YScGa (space group P4/nmm, no. 129) / HSEsol / theoretical band gap 0.00 eV
EuCl2 (space group Pnma), (010) surface, 8.8 Å film / HSE03 / theoretical band gap 3.23 eV
Fe$_5$Co$_3$ (100) surface (space group I4/mmm, no. 139), film thickness 7.9 Å / r2SCAN / theoretical band gap 0.00 eV
AgSn$_4$Sb$_5$ (100) surface (space group I4/mmm, no. 139), film thickness 8.5 Å / LDA / theoretical band gap 0.00 eV
Ni3Sn (space group I4/mmm) / HSE06 / theoretical band gap 0.00 eV; vs measured: Ni3Sn (P63/mmc): band gap = 0 eV (metallic, no gap)
Nb$_4$C$_2$SiGe (11-20) surface (space group P-6m2, no. 187), film thickness 4.8 Å / HISS / theoretical band gap 0.00 eV
AuCuSeS3 (space group P21/m), (001) surface, 7.6 Å film / HSE03+SOC / theoretical band gap 1.32 eV
YRhAu2 (space group I4/mmm) / HSE06 / theoretical band gap 0.00 eV
LaYO$_2$, (11-20) film, ≈13-Å-thick layer with the outermost La substituted by Sc, indices in the ordered crystal's lattice basis / HSE06 / theoretical band gap 0.00 eV
Na$_5$LiAs$_2$ (space group C2/m, no. 12) / LDA / theoretical band gap 0.00 eV
HfTiN$_2$ (010) surface (space group Pmmn, no. 59), film thickness 6.6 Å / WC / theoretical band gap 0.00 eV
Pb$_4$CdSTe$_4$ (11-20) surface (space group R-3m, no. 166), film thickness 6.6 Å / r²SCAN+rVV10 / theoretical band gap 0.44 eV